Simulation summary

Calculations on ordered Sc0.5Al0.5N in I4_1/amd (at 12 GPa) with RS-DDH yield a calculated minimum direct band gap of 1.991 eV.

With MACE-MPA-0 (machine-learned potential), we obtain for Cu3Ti-type Cu3Sn a mean atomic volume of 14.4 A^3/atom. Measurements on Cu3Sn (Pmmn) find a volume of 14.05 Å³/atom (diffraction).

Calculations on Ca1 Cl6 Cs1 La1 in P312 with r²SCAN+SOC (remark: doubtful) yield an orientationally averaged effective hole mass (harmonic average) of 2.023 m_e.

Calculations on Ba2 In2 O5 in P2_1/c (in the Ba2Bi2O5 lattice) with r2SCAN meta-GGA (remark: without LO-TO splitting) yield a highest optical phonon frequency at Γ of 647 cm-1.

Calculations on epsilon-Ag3Sn (+0.75% strain applied along the [010] axis) with PET-MAD-S 1.6 (machine-learned potential) yield a mean atomic volume of 18.9 A^3/atom. When unstrained Ag3Sn (Pmmn) is measured, the volume is 18.49 Å³/atom (diffraction).

Calculations on SnGeTiO6 in P312 with evGW0@r²SCAN yield a calculated minimum direct band gap of 4.659 eV.

With SevenNet-0 (machine-learned potential), we obtain for Ca1 O6 Se1 Sn1 in P312 an elastic tensor component C44 of 35.55 GPa, a Poisson's ratio (Voigt–Reuss–Hill average) of 0.300, a longitudinal acoustic velocity (polycrystalline average) of 5.784 km/s, a transverse elastic wave velocity in the polycrystal of 3.090 km/s and a θD from elastic constants of 435.0 K.

With G0W0+BSE, we obtain for Ge3 Hf1 Mg4 O12 in P-1 a n at 589 nm including e–h interaction of 1.911.

With GGA-PBEsol, we obtain for O3 Sc2 in R-3 a mean atomic volume of 12.1 A^3/atom. Experiment gives O3 Sc2 (Ia-3) a volume of 11.92 Å³/atom (diffraction).

Calculations on Fr2LiScBr2Cl4 in I4/mmm with PET-MAD-S 1.6 (machine-learned potential) yield a modulus of rigidity (Hill average) of 12.47 GPa, an aggregate Young's modulus Y (VRH) of 31.93 GPa, an elastic tensor component C11 of 46.62 GPa, an elastic tensor component C12 of 7.50 GPa, an elastic tensor component C13 of 16.60 GPa and an elastic tensor component C33 of 43.57 GPa.

Calculations on Cd1 S1 Se2 Te1 Zn3 in Amm2 with Stillinger-Weber (force field) yield a transverse elastic wave velocity in the polycrystal of 2.437 km/s and a θD from elastic constants of 279.4 K.

Calculations on ZnYScAl in F-43m with SevenNet-0 (machine-learned potential) yield a longitudinal acoustic velocity (polycrystalline average) of 4.542 km/s, a transverse elastic wave velocity in the polycrystal of 1.988 km/s and a θD from elastic constants of 241.1 K.

Calculations on Cu2 Se3 Sn1 Te1 Zn1 in Cm (-1.2% equibiaxial strain in (001)) with r2SCAN meta-GGA yield a mean atomic volume of 24.2 A^3/atom.

Calculations on SrIn2PbCl6 in R3 with r2SCAN meta-GGA yield an E_form of -1.62 eV/atom.

With HSE06 hybrid DFT, we obtain for NbTa7 in P4/mmm an electronic density of states near the Fermi level (within about 0.2 eV) of 1.099 states/eV per atom.

With GGA-PBEsol, we obtain for Br6 Cu1 Hf1 Li1 in R3 an orientationally averaged effective hole mass (harmonic average) of 1.505 m_e, a modulus of rigidity (Hill average) of 5.89 GPa, an aggregate Young's modulus Y (VRH) of 14.76 GPa and a highest zone-center phonon frequency of the computed cell of 259.1 cm-1.